[BLYP] Si₇C₃ [#160]: single-crystal elastic constant C33 = 298.3 GPa, single-crystal elastic constant C44 = 70.00 GPa, Hill-averaged Poisson ratio = 0.214, calculated Vickers hardness (empirical relation) = 10.99 GPa, longitudinal wave velocity of the polycrystalline aggregate = 8.739 km s⁻¹, speed of sound (shear waves, polycrystal) = 5.274 km s⁻¹
[DFT (PBE)] wurtzite CdS [#186]: single-crystal elastic constant C33 = 87.25 GPa, single-crystal elastic constant C44 = 15.22 GPa, Hill-averaged Poisson ratio = 0.354, longitudinal wave velocity of the polycrystalline aggregate = 4.088 km s⁻¹, speed of sound (shear waves, polycrystal) = 1.944 km s⁻¹, elastic Debye temperature θD = 220.0 K [lab value: C33 = 93.8 GPa, C44 = 14.58 GPa (B4 (α-ZnS type), 300 K), Poisson's ratio = 0.38 (hexagonal, 293 K, polycrystal average from single-crystal data), longitudinal speed of sound = 4500 m/s (hexagonal, point group 6mm, single crystal, extensional mode), transverse speed of sound = 1800 m/s (hexagonal, class 6mm, piezoelectrically stiffened shear mode v4D), Debye temperature = 210 K (300 K)]
[DFT (PBE)] HgZn3Se4 [P3m1]: single-crystal elastic constant C33 = 103.0 GPa, single-crystal elastic constant C44 = 18.11 GPa, Hill-averaged Poisson ratio = 0.318, longitudinal wave velocity of the polycrystalline aggregate = 3.700 km s⁻¹, speed of sound (shear waves, polycrystal) = 1.911 km s⁻¹, elastic Debye temperature θD = 217.0 K
[GFN1-xTB (tight binding)] NbW₃S₈ [#187]: single-crystal elastic constant C33 = 86.14 GPa, single-crystal elastic constant C44 = 6.49 GPa, Hill-averaged Poisson ratio = 0.301